{"compound": "2H-SiC", "system": "+1.5% (0001) biaxial strain", "method": "PBEsol", "out-of-plane strain normal to (0001) [%]": -0.305}
{"compound": "C49 ZrSi2", "system": "-1% (001) biaxial strain", "method": "revPBE", "calculated E_g [eV]": 0.0, "expt.": "unstrained ZrSi2 (Cmcm): band gap 0 eV (metallic, no gap)"}
{"compound": "trigonal Cd6S2Se3Te", "space_group": "P3m1, #156", "method": "PET-OMAD-S+D3(BJ) (machine-learned potential)", "remark": "without LO-TO splitting", "highest optical phonon frequency at Γ [cm^-1]": 295}
{"compound": "chalcopyrite BeSiN2", "method": "HSE06@PBE", "calculated minimum vertical band gap [eV]": 4.890}
{"compound": "cubic perovskite CsCdCl3", "system": "-1.5% (001) biaxial strain", "method": "PBE", "cell volume per atom [A^3/atom]": 30, "expt.": "unstrained CsCdCl3 (Pm-3m): volume 28.12 Å³/atom (diffraction)"}
{"compound": "Cd2HgTe3", "space_group": "C2221", "method": "PBE", "crystal density [g/cm^3]": 6.137, "mean distance to the closest neighbouring atom [angstrom]": 2.869, "lattice constant a [angstrom]": 6.628, "unit cell dimension b [angstrom]": 19.89, "c [angstrom]": 6.634}
{"compound": "rhombohedral Sn3GeSi", "space_group": "R3m, #160", "method": "PBE", "formation enthalpy [eV atom⁻¹]": 0.1}
{"compound": "trigonal Cd2Zn2S3Se", "space_group": "P3m1, #156", "system": "+3% (0001) biaxial strain", "method": "PBEsol", "lattice constant a [angstrom]": 4.115, "c [angstrom]": 12.89, "crystal density [g/cm^3]": 4.664, "mean distance to the closest neighbouring atom [angstrom]": 2.446, "d_min(Zn–first shell) [angstrom]": 2.319, "longest Zn bond length in the first coordination shell [angstrom]": 2.488}
{"compound": "cubic manganese cobalt aluminum silicide MnCoAlSi", "space_group": "F-43m, #216", "system": "+1.5% [111] uniaxial strain, lateral dimensions fixed", "method": "PBE", "average Fermi velocity [10⁵ m/s]": 3.039, "E_strain [meV/atom]": 2.720, "uniaxial stress (tension positive) [GPa]": 5.020}
{"compound": "GeBi2Te4", "system": "sheet, +3% in-plane biaxial strain", "method": "HSE06", "remark": "doubtful: the step to a band edge, which was taken from another method's bands, may not hold here", "valence band maximum below the vacuum level [eV]": 5.0}
{"compound": "orthorhombic intermetallic CoCuAl", "space_group": "Pmmm, #47", "method": "r²SCAN", "net spin moment [μB per atom]": 0.6}
{"compound": "hexagonal intermetallic MoPt", "space_group": "P-6m2, #187", "system": "-2% (0001) biaxial strain", "method": "MEAM (force field)", "remark": "without LO-TO splitting", "highest optical phonon frequency at Γ [cm^-1]": 321}
{"compound": "D023 HfAl3", "space_group": "I4/mmm", "system": "+2% biaxial strain in the (110) plane", "method": "r²SCAN", "out-of-plane strain normal to (110) [%]": -0.629}
{"compound": "MgZnO2", "space_group": "R-3m", "method": "LDA", "relative energy E_rel (reference: Pmmn structure) [meV/atom]": 8.56}
{"compound": "Pt", "space_group": "Fm-3m", "method": "PBE", "elastic stiffness coefficient c44 [GPa]": 64.45, "expt.": "C44 76.5 GPa (single crystal, 300 K)"}
{"compound": "In2Al3As5", "space_group": "R3m", "method": "PET-OMat-S+D3(BJ) (machine-learned potential)", "cell volume per atom [A^3/atom]": 25}
{"compound": "Na3As-type Na3Sb", "system": "at 1.5 gigapascals", "method": "HSE06@PBE", "calculated E_g [eV]": 1.2, "expt.": "Na3Sb (hexagonal, P63/mmc): band gap 1.1 eV (n-type photocathode)"}
{"compound": "monoclinic Li2In2SeS3", "space_group": "C2, #5", "method": "PBE0", "calculated minimum vertical band gap [eV]": 3.703}
{"compound": "trigonal lead cadmium zinc selenide PbCd2ZnSe4", "space_group": "P3m1, #156", "system": "at 1.5 gigapascals", "method": "HSE06@PBE", "calculated E_g [eV]": 1.7}
{"compound": "trigonal scandium gallium nitride ScGaN2", "space_group": "P3m1, #156", "system": "+3% (11-20) biaxial strain", "method": "HSEsol", "calculated minimum vertical band gap [eV]": 3.086}
{"compound": "trigonal Mo2Re2SSe7", "space_group": "P3m1, #156", "method": "r²SCAN+rVV10", "electronic DOS in a window of about ±0.4 eV centered on the Fermi energy [states/eV per atom]": 0.571}
{"compound": "CdFeOS", "space_group": "R3m", "method": "PBEsol", "cell volume per atom [A^3/atom]": 14}
{"compound": "monoclinic Ge2COS", "space_group": "Cc, #9", "system": "+0.75% (001) biaxial strain", "method": "MACE-MPA-0 (machine-learned potential)", "cell volume per atom [A^3/atom]": 18}
{"compound": "rhombohedral PbHgSSe", "space_group": "R3m, #160", "method": "PBE", "remark": "without LO-TO splitting", "highest optical phonon frequency at Γ [cm^-1]": 180}